We ran CHGNet 0.3.0 (machine-learned potential) on Mg3Sc (Pm-3m) and found that its shear modulus (Hill average) is 9.98 GPa, its Young's modulus (Hill average) is 27.96 GPa, its elastic constant C11 is 52.93 GPa, its elastic constant C12 is 43.97 GPa, its elastic constant C44 is 16.92 GPa and its Poisson's ratio (Hill average) is 0.401.
When MoS4Ta (P-6m2) is calculated with DFT (r2SCAN) (remark: doubtful: it includes the strain energy of another functional's geometry), the energy of formation is -1.1 eV/atom.
We ran PET-OMat-S+D3(BJ) (machine-learned potential) on ordered CdS0.5Se0.5 (Pmc21) and found that its energy of formation is -0.6 eV/atom.
We ran PBEsol+D3(BJ) on CdMgS4Zn2 (Pm) and found that its mean electron mass is 0.17 m_e.
We ran MACE-MPA-0 (machine-learned potential) on ordered Ga0.75Al0.25As (Cm) ((001)-plane biaxial strain: +0.5%) and found that its energy relative to the unstrained cell is 0.401 meV/atom and its mean in-plane stress, positive in tension is 0.541 GPa.
When ordered Mg0.5Zn0.5O (P3m1) is calculated with PET-OMAD-S (machine-learned potential), the volume is 12 Å³/atom.
We ran DFT (PBE) on InN8ScY6 (P2/m) and found that its computed band gap is 0.5 eV.
When rhenium (Re) (P63/mmc) (+2% [0001] uniaxial strain) is calculated with PET-MAD-S 1.6 (machine-learned potential), the volume is 15 Å³/atom.
We ran DFT (LDA) on CGeSi2 (P3m1) (+2.4% [11-20] uniaxial strain) and found that its density of states within about 0.2 eV of the Fermi level is 0.166 states/eV per atom.
We ran DFT (r2SCAN) on C2NbTi (R-3m) and found that its density of states within about 0.4 eV of the Fermi level is 0.304 states/eV per atom.
We ran DFT (PBE) on Al2In4N3Sb3 (Cm) (remark: doubtful) and found that its density of states within about 0.4 eV of the Fermi level is 0.250 states/eV per atom.
We ran DFT (PBEsol) on Ba2S6TiV (P-3m1) (+0.75% [11-20] uniaxial strain) and found that its mean transverse strain is -0.185 %.
When Al2As3Ga (P3m1) is calculated with HSE06@PBE, the computed band gap is 1.9 eV.
We ran PBEsol+D3(BJ) on As2In3P (Imm2) and found that its shear modulus (Hill average) is 28.26 GPa, its Young's modulus (Hill average) is 73.76 GPa, its Poisson's ratio (Hill average) is 0.305, its Vickers hardness (empirical estimate) is 4.268 GPa, its longitudinal speed of sound in a polycrystal is 4.318 km/s and its transverse speed of sound in a polycrystal is 2.288 km/s.
When Ga3InN6Sc2 (Pm) ((010)-plane biaxial strain: -1.5%) is calculated with DFT (PBEsol) (remark: doubtful), the hole mass (harmonic mean over directions) is 0.536 m_e.
When AgAl (R-3m) (at the lattice parameters of AlCu) is calculated with MS2, the density of states within about 0.2 eV of the Fermi level is 0.315 states/eV per atom.
We ran PBE0@PBE on ordered Na0.5Li0.5S (P63/mmc) (-1.6% [1-100] uniaxial strain) and found that its computed smallest direct gap is 2.629 eV.
We ran DFT (PBE) on O6Si2Ti (C2) (-3.6% [010] uniaxial strain) and found that its longest distance from Si to its first shell of neighbours is 1.636 Å and its mean transverse strain is 0.002 %.
We ran SevenNet-l3i5 (machine-learned potential) on C2GeSi2Sn (P3m1) and found that its energy of formation is 0.3 eV/atom.
When TiRuO3 (R3c) is calculated with DFT (LDA) (remark: doubtful: it includes the strain energy of another functional's geometry), the energy of formation is -2.4 eV/atom.
When AgBaIn2Ir (I4mm) (+1% [110] uniaxial strain) is calculated with DFT (r2SCAN), the volume is 25 Å³/atom.
When InAl2P3 (Imm2) is calculated with PET-OMAD-S (machine-learned potential), the volume is 22 Å³/atom.
We ran BLYP on CdLu4Ni (F-43m) (remark: doubtful: it includes the strain energy of another functional's geometry) and found that its energy of formation is -0.3 eV/atom.
When D8m pentamolybdenum trisilicide is calculated with PET-OMat-S (machine-learned potential), the energy of formation is -0.3 eV/atom. Experimentally, it has a formation enthalpy of -0.4014 eV/atom (tetragonal).
We ran DFT (PBEsol) on FeGeHf (P-62m) (-3% biaxial strain in (10-10), no Poisson relaxation) and found that its density of states within about 0.2 eV of the Fermi level is 0.524 states/eV per atom and its mean in-plane stress, positive in tension is -15.18 GPa.
We ran HSE06@PBE on zinc-blende gallium(III) nitride (P = 8 GPa) and found that its computed band gap is 3.3 eV. In the lab, GaN (zincblende, F-43m) at ambient pressure shows a band gap of 3.3 eV (0 K, direct).
We ran PBE+U on Bi2GaGd (I-42d) and found that its volume is 29 Å³/atom.
We ran DFT (PBEsol) on AsO8SbTa2 (P1) and found that its volume is 13 Å³/atom.
When AlB4Sc (Pmmm) is calculated with PET-OMat-S (machine-learned potential), the shear modulus (Hill average) is 141.1 GPa and the Young's modulus (Hill average) is 336.3 GPa.
We ran DFT (r2SCAN) on Al4Ba (I4/mmm) (-1.5% [001] uniaxial strain) and found that its lattice constant a is 4.579 Å, its lattice constant c is 11.16 Å, its density is 3.480 g/cm³, its mean distance to the nearest neighbour is 2.854 Å, its shortest distance from Ba to its first shell of neighbours is 3.503 Å and its longest distance from Ba to its first shell of neighbours is 3.610 Å. Experimentally, unstrained Al4Ba (Al4Ba type, I4/mmm) has a = 4.566 Å. Experimentally, unstrained Al4Ba (I4/mmm) has a density of 3.54 g/cm³ (X-ray density).
When cubic scandium mononitride is calculated with revPBE, the volume is 12 Å³/atom. In the lab, it shows a volume of 11.46 Å³/atom (diffraction).
When C3GePb4 (P-43m) is calculated with DFT (PBE) (remark: without LO-TO splitting), the top optical phonon is 435 cm-1.